Computed values

According to LDA, Sb_Si (next to 1 C) in tetragonal SnCSi₆ (space group P-42m) (1-in-24 replacement) has a lattice parameter a of 5.320 Å, a c of 5.241 Å, an average distance from the dopant site to its nearest neighbor of 2.366 Å and a relative variation of the volume per atom of 2.242 %.
According to PBE, the (010) surface of ScInN2 (space group C2/m) (8.2 Å film) has an avg. NN distance r_NN of 2.192 Å, an extent of the slab's atomic coordinates along the surface normal of 6.597 Å and a closest atom–atom distance of 2.045 Å.
At the PBEsol level, monoclinic ordered GaP₀.₁₂₅As₀.₈₇₅ (space group Pm) shows a lattice parameter a of 6.872 Å, a b of 3.975 Å, a c of 13.09 Å and an angle β between the conventional lattice vectors a and c of 90.00 degrees.
At the PBE level, a thin film exposing the (111) face of Mg-Zr compound MgZr₃ (with a thickness of about 10 Å) shows an average DOS within approximately ±0.2 eV of the Fermi level of 1.251 states/eV per atom.
According to SevenNet-0 (machine-learned potential), monoclinic magnesium cadmium oxide (MgCd₂O₃) (space group Cm) has an E_form of -1.5 eV atom⁻¹.
At the r2SCAN level, Ge_Al (site 1 of 3) in trigonal ordered In₀.₂₅Al₀.₇₅N (space group P3m1) (1-in-12 replacement) shows a substitution energy of 3.9 eV.
According to PBE, the (100) surface of AgAl6 (space group C2/m) (13.0 Å film) has an average DOS within approximately ±0.2 eV of the Fermi level of 0.434 states/eV per atom.
At the PBEsol level, rhombohedral ordered Li₃Sb₀.₅As₀.₅ (space group R-3m) shows a cell volume per atom of 16 Å^3/atom.
At the LDA level, MgCo6Si6 (space group P6/mmm) (remark: doubtful: it includes the strain energy of another functional's geometry) shows an E_form of -0.5 eV atom⁻¹.
At the rVV10 level, a (001)-oriented surface of beta-TaNO (10.3 Å slab) shows a CBM depth below vacuum of 5.3 eV.
At the PBE+D3(BJ) level, a (010)-oriented surface of monoclinic Ga₆PAs₅ (space group Cm) (18.2 Å slab) shows a valence band maximum below the vacuum level of 4.9 eV.
At the PBE0@PBE level, the (111) surface of Ca2OsH6 (space group Fm-3m) (12.4 Å film) shows a valence band maximum below the vacuum level of 5.1 eV.
At the r2SCAN level, neutral v_V in tetragonal scheelite VBiO₄ (space group I4₁/a) (24-atom simulation cell, with respect to the elemental phases) shows a defect formation energy of 15.0 eV.
At the PBEsol level, a (100)-oriented surface of tetragonal calcium lanthanum aluminum oxide (CaLaAlO₄) (space group I4mm) (3.7 Å slab) shows a CBM depth below vacuum of 1.5 eV.
According to PBEsol, neutral Brᵢ in cubic Rb₂SbBr₆ (space group Fm-3m) (cell size N_atoms = 36) (remark: doubtful) has an average DOS within approximately ±0.4 eV of the Fermi level of 0.232 states/eV per atom.
According to r2SCAN, neutral As_P (site 1 of 2) in trigonal Ga₃P₂As (space group P3m1) (cell size N_atoms = 24) has a mean outward relaxation of the nearest neighbours around the defect of 0.054 Å and a largest atomic shift in the host crystal of 0.071 Å.
According to r2SCAN, neutral V_Si (next to 1 Ge, 1 Mo, 4 Si and 4 W) in monoclinic MoW₂GeSi₅ (space group Cm) (27-atom simulation cell, with respect to the elemental phases) has a defect formation energy of 2.7 eV.
At the PBEsol level, a (0001)-oriented surface of hcp Ag (space group P6₃/mmc) (11.8 Å slab) shows an avg. NN distance r_NN of 2.861 Å, an extent of the slab's atomic coordinates along the surface normal of 9.346 Å and a closest atom–atom distance of 2.859 Å.
According to PBE, a (0001)-oriented surface of rhombohedral gallium phosphide (GaP) (space group R-3m) (12.9 Å slab) has a work function φ of 4.4 eV. In the lab, GaP (F-43m) shows a work function of 4.7 eV.
At the PBE level, neutral V_Ge (next to 1 Pb and 3 Si) in orthorhombic PbSiGe₂ (space group Pmn2₁) (cell size N_atoms = 32) shows an average DOS within approximately ±0.4 eV of the Fermi level of 0.303 states/eV per atom.
At the HSE06@PBE level, PbFCl-type CaFBr (space group P4/nmm) shows a theoretical largest E_g near the Fermi energy of 6.540 eV and a theoretical gap between the highest occupied and lowest unoccupied levels of 6.540 eV.
At the PBE level, a 2D slab of HfSSe shows a CBM depth below vacuum of 4.9 eV.
According to LDA, a (10-10)-oriented surface of rhombohedral Mg-Al compound MgAl (space group R-3m) (5.3 Å slab) has a work function φ of 3.7 eV.
At the HSE06 level, rhombohedral ordered PbS₀.₅Se₀.₅ (space group R-3m) shows a theoretical minimum direct energy gap of 0.938 eV. When PbS0.5Se0.5 (alloy, Fm-3m) is measured, the band gap is 0.33 eV (300 K).
According to PBEsol, Zn_Si (site 1 of 4) in monoclinic titanium iridium silicide (Ti₃IrSi₄) (space group Pm) (1-in-16 replacement) has an average DOS within approximately ±0.4 eV of the Fermi level of 0.543 states/eV per atom.
According to PBE, neutral Al_In in rhombohedral indium gallium aluminum oxide (InGaAl₂O₆) (space group R3) (cell size N_atoms = 40) has a mean outward relaxation of the nearest neighbours around the defect of -0.172 Å and a largest atomic shift in the host crystal of 0.234 Å.
According to r2SCAN, the (010) surface of TaNbP2 (space group Pc) (14.1 Å film) has a valence band maximum below the vacuum level of 3.9 eV.
At the PBE level, a (100)-oriented surface of orthorhombic AlGa₂NP₂ (space group Imm2) (5.5 Å slab) shows an avg. NN distance r_NN of 2.133 Å, an extent of the slab's atomic coordinates along the surface normal of 4.359 Å and a closest atom–atom distance of 1.884 Å.
At the AM05 level, monoclinic manganese cadmium vanadium oxide (MnCdV₂O₇) (space group C2) (remark: not the ground state) shows a cell volume per atom of 13 Å^3/atom.
According to PBE, a (110)-oriented surface of stishovite (SiO₂) (space group P4₂/mnm) (5.9 Å slab) has a valence band maximum below the vacuum level of 8.1 eV. In the lab, SiO2 (amorphous) shows an ionisation energy of 9.4 eV.
At the PBE level, Zn_Au in rhombohedral Au-Ag compound AuAg (space group R-3m) (dopant: Zn, 6.25%) shows an average DOS within approximately ±0.4 eV of the Fermi level of 0.281 states/eV per atom.
According to MACE-MPA-0 (machine-learned potential), Na substituting for Li in LiGaSe2 (space group P-4m2) (1 in 8) has a substitution energy of 0.5 eV.